crystal & symmetry & system & method & result & experiment \\
\hline
rhombohedral Al4As2PSb & R3m, #160 & - & MACE-MPA-0 (machine-learned potential) & lowest optical phonon at the zone centre (negative if imaginary) 53.50 cm⁻¹ & - \\
tetragonal LaNi2P2 & I4/mmm, #139 & +1.2% shear strain between [110] and [001] & MACE-MPA-0 (machine-learned potential) & energy relative to the unstrained cell 0.565 meV/atom; shear stress 0.987 GPa & - \\
monoclinic GeN2OSi & P2_1, #4 & +0.75% biaxial strain in the (100) plane & DFT (PBE) & electron effective mass 0.42 electron masses & - \\
trigonal Mo2NbReS8 & P3m1, #156 & +3% biaxial strain in the (0001) plane & DFT-LDA & density of states within about 0.4 eV of the Fermi level 0.391 states/eV per atom & - \\
monoclinic C4Ge2Si3Sn3 & Cm, #8 & - & DFT (PBEsol) & volume 16.1 Å³ per atom & - \\
orthorhombic AgAuS & Fddd, #70 & +1.2% biaxial strain in the (001) plane & DFT (PBEsol) & energy relative to the unstrained cell 0.549 meV/atom; mean in-plane stress, positive in tension 0.412 GPa & - \\
Se & C2/m & at 1.5 GPa & DFT (PBE) & volume 22.5 Å³ per atom & Se (P21/c) at ambient pressure: volume = 29.81 Å³/atom (299 K, diffraction) \\
orthorhombic Mo2ReS8V & Pmm2, #25 & -2.4% biaxial strain in the (010) plane & PBE+D3(BJ) & computed band gap 0.00 eV & - \\